DFT results

Compound & Symmetry & Theory & Result & experiment \\
\hline
monoclinic Sb(BF$_4$)F$_4$ & P2$_1$/c & r2SCAN+rVV10 & calculated smallest direct gap 5.48 eV & - \\
fergusonite yttrium niobate & - & DFT-HSE06 & calculated smallest direct gap 5.38 eV & band gap = 4.1 eV (powder, absorption edge and luminescence excitation) \\
cubic Zn$_3$BeTe$_4$ (zinc beryllium telluride) & P$\bar{4}$3m & DFT-HSE06 & calculated smallest direct gap 2.81 eV & - \\
InSiSe3 & R-3 & DFT-HSE06 & calculated smallest direct gap 2.11 eV; calculated band gap with SOC 1.67 eV & - \\
zinc-blende AlP & F-43m & HSEsol & calculated smallest direct gap 4.19 eV; density 2.37 g/cc; energy above the convex hull of competing phases -523 meV atom⁻¹ & smallest direct gap = 3.62 eV, density = 2.4 g/cm³ (cubic, 300 K) \\
ZrSnO3 & R-3 & DFT-HSE06 & calculated smallest direct gap 4.06 eV; calculated band gap with SOC 3.15 eV & - \\
monoclinic Sr$_2$Cd$_2$P$_3$ (strontium cadmium phosphide) & C2/m & DFT-HSE06 & calculated smallest direct gap 1.10 eV; calculated band gap with SOC 1.10 eV & - \\
tetragonal PbSbO$_2$I & I4mm & HSE06+D3 & calculated smallest direct gap 2.73 eV; calculated band gap with SOC 1.99 eV; density 8.00 g/cc; energy above the convex hull of competing phases 70 meV atom⁻¹ & PbSbO2I (alloy, I4/mmm): band gap = 2.48 eV (UV/Vis diffuse reflectance) \\
Ba3GeO & Pnma & DFT-HSE06 & calculated smallest direct gap 0.60 eV; calculated band gap with SOC 0.59 eV & optical gap = 0.58 eV (at an unstated temperature, by diffuse reflectance, on a polycrystal), band gap = 0.58 eV (orthorhombic inverse perovskite, ceramic, 300 K, diffuse reflectance) \\
alpha-zirconium molybdate & - & DFT-HSE06 & calculated smallest direct gap 4.62 eV & - \\
AgZnGaSe3 & Cm & DFT-HSE06 & calculated smallest direct gap 1.14 eV; calculated band gap with SOC 1.09 eV & - \\
tetragonal CuBe$_2$GaTe$_4$ (copper beryllium gallium telluride) & I$\bar{4}$2m & DFT-HSE06 & calculated smallest direct gap 2.31 eV; calculated band gap with SOC 1.37 eV & - \\
orthorhombic Sr$_2$CdO$_3$ (strontium cadmium oxide) & Immm & DFT-HSE06 & calculated smallest direct gap 3.54 eV; calculated band gap with SOC 3.23 eV & - \\
trigonal Ba$_3$Ga$_3$NbSi$_2$O$_{14}$ (BNGS) & P321 & DFT-HSE06 & calculated smallest direct gap 5.30 eV; calculated band gap with SOC 5.19 eV & - \\
C-type yttrium oxide & - & DFT-HSE06 & calculated smallest direct gap 5.68 eV & band gap = 5.5 eV \\
Cs2Ba2(CO3)3 & I213 & DFT-HSE06 & calculated smallest direct gap 6.42 eV; calculated band gap with SOC 6.41 eV & - \\
monoclinic KLi$_3$Al$_4$Se$_6$ (potassium lithium aluminum selenide) & C2/m & DFT-HSE06 & calculated smallest direct gap 2.77 eV; calculated band gap with SOC 2.25 eV & - \\
monoclinic Ba$_5$Cd$_2$Sb$_4$O$_2$ & C2/m & r2SCAN+rVV10 & calculated smallest direct gap 0.21 eV; calculated band gap with SOC 0.13 eV & - \\
monoclinic Gd$_2$ZnTiO$_6$ (gadolinium zinc titanium oxide) & P2$_1$/c & r2SCAN+U+rVV10 & calculated smallest direct gap 3.56 eV; calculated band gap with SOC 3.55 eV & band gap = 3.8 eV (powder, diffuse reflectance) \\
orthorhombic ScInSe$_3$ (scandium indium selenide) & Fddd & DFT-HSE06 & calculated smallest direct gap 1.68 eV; calculated band gap with SOC 1.37 eV & - \\
orthorhombic Ba$_3$As$_4$ (barium arsenide) & Fdd2 & DFT-HSE06 & calculated smallest direct gap 1.02 eV; calculated band gap with SOC 1.00 eV & - \\
trigonal BiGeTe$_3$ & P$\bar{3}$1m & DFT-HSE06 & calculated smallest direct gap 0.76 eV & - \\
rhombohedral Na$_2$NbI$_6$ (sodium niobium iodide) & R$\bar{3}$ & DFT-HSE06 & calculated smallest direct gap 1.14 eV & - \\
orthorhombic Cu$_2$Hg$_3$S$_4$ (copper mercury sulfide) & Pbcn & DFT-HSE06 & calculated smallest direct gap 1.19 eV; calculated band gap with SOC 1.20 eV & - \\